Computed values

compound & space group & case & theory & remark & result & measured \\
\hline
B2 LaCd & - & - & DFT (PBEsol) & - & volume per atom 28.8 Å^3/atom & volume = 29.66 Å³/atom (diffraction) \\
Tl$_4$SnS$_3$ (thallium tin sulfide) & I4cm, No. 108 & - & r2SCAN+rVV10 & - & volume per atom 26.9 Å^3/atom & Tl4SnS3 (P4/ncc): volume = 27.26 Å³/atom (diffraction) \\
Cs$_2$MgHfO$_4$ (cesium magnesium hafnium oxide) & I-4, No. 82 & - & DFT (r2SCAN) & - & volume per atom 20.3 Å^3/atom & - \\
KIr$_2$P$_2$ (potassium iridium phosphide) & I4/mmm, No. 139 & - & DFT (PBEsol) & - & formation enthalpy -0.64 eV per atom & - \\
KLiHg$_2$As$_2$ (potassium lithium mercury arsenide) & P-3m1, No. 164 & - & DFT (r2SCAN) & - & volumetric mass density 6.63 g/cc; formation energy ΔE$_{cp}$ relative to the most competing phases 41 meV/atom; atomisation energy per atom 1.89 eV per atom; N(E$_F$) 0.05 per eV per atom & - \\
Cd$_2$ZnTe$_3$ (cadmium zinc telluride) & Imm2, No. 44 & - & DD-r2SCANH with spin-orbit coupling & - & theoretical energy gap 1.74 eV & - \\
GeBr2 & P-3m1 & - & r2SCAN+D4, averaged at 300 K & - & average effective mass of holes 1.39 m0 & - \\
intermetallic Li$_2$PtGa & F-43m, No. 216 & - & DFT (r2SCAN) & - & formation enthalpy -0.69 eV per atom & - \\
Na3NbO4 & C2 & - & hybrid DFT (HSE06) & - & theoretical minimum vertical gap between the valence and conduction bands 5.77 eV & - \\
intermetallic ThPd$_2$ & I4/mmm, No. 139 & - & isotropic Eliashberg theory in PBEsol & - & superconducting critical temperature T$_c$ from the isotropic Eliashberg equations 0.0 K & - \\
Hf$_3$Zr$_3$N (hafnium zirconium nitride) & R3, No. 146 & - & DFT (r2SCAN) & - & magnetization M 0.00 μB per atom & - \\
Bi2IBr & C2/m & - & r2SCAN+D4 & - & volumetric mass density 6.68 g/cc & - \\
Na2TlBi & Fm-3m & - & r2SCAN+rVV10 & - & formation enthalpy -0.38 eV per atom & - \\
RbIn(CO3)2 & R-3 & - & hybrid DFT (HSE06) & - & formation enthalpy -1.65 eV per atom & - \\
cubic BaCl2 & Fm-3m & - & r2SCAN+rVV10 & - & volumetric mass density 3.57 g/cc; formation energy ΔE$_{cp}$ relative to the most competing phases 15 meV/atom; atomisation energy per atom 4.63 eV per atom & BaCl2 (Pnma): density = 3.9 g/cm³ (298 K), cohesive energy = 4.42 eV per atom (heats of formation) \\
beta-Li$_3$TaO$_4$ & - & - & hybrid DFT (HSE06) & - & theoretical energy gap 6.23 eV & smallest direct gap = 4.85 eV (diffuse reflectance) \\
intermetallic RhInSn & F-43m, No. 216 & - & anisotropic Eliashberg theory in PBEsol & - & anisotropic Eliashberg T$_c$ 1.2 K & - \\
intermetallic SrMg$_2$ & Fd-3m, No. 227 & - & DFT (r2SCAN) & - & width of the hyperbolic energy window 0.00 eV; CIELAB chroma C*$_{ab}$ 22; L* 90; red–green coordinate a* -3; CIELAB yellow-blue coordinate b* 22; minimum plasma energy over polarizations 4.45 eV & - \\
LiClO2 & C2/m & - & r2SCAN+rVV10 & without LO-TO splitting & highest-frequency Γ mode without LO–TO splitting 879 cm⁻¹ & - \\
Ba$_2$NdAlO$_5$ (barium neodymium aluminum oxide) & P2$_1$, No. 4 & - & DFT (r2SCAN) & - & volume per atom 16.8 Å^3/atom & - \\
Cs2Mo2O7 & P21/c & - & r2SCAN+rVV10 & - & pressure derivative of the average refractive index (dn/dP) 26.95 10⁻³ per GPa; stress-optical constant C$_{max}$ 30.5 per TPa; highest AO figure of merit for longitudinal acoustic waves 73.63 10⁻¹⁵ s³/kg; largest Brillouin scattering figure of merit n⁷p²/ρv 600 10⁻⁹ m² s/kg & - \\
Tl2SeCl6 & Fm-3m & temperature: 600, doping: 21 & scattering in proportion to the density of states in r2SCAN with spin-orbit coupling & - & n-type Seebeck coefficient S (n = 10²¹ cm⁻³, T = 600 K, τ⁻¹ ∝ DOS) -30 uV/K; thermopower at 600 K for hole doping of 10²¹ cm⁻³ in the DOS scattering model 260 uV/K & - \\
AsP & C2/m & - & HSE06, on the structure from r2SCAN+rVV10, of the electrons alone, at long wavelengths & - & HSE06 birefringence 0.691; HSE06 refractive index 3.506 & - \\
In2SiS3 & P-1 & - & r2SCAN+rVV10 with independent particles and HSE06's gap & - & ion-clamped dielectric constant within the independent-particle approximation (IPA) 8.05; variation of the optical absorption onset with polarisation 0.25 eV; maximum theoretical power conversion efficiency (PCE) of a solar absorber layer 500 nm thick 17.0 %; absorption coefficient at 589 nm 1.19 per μm & - \\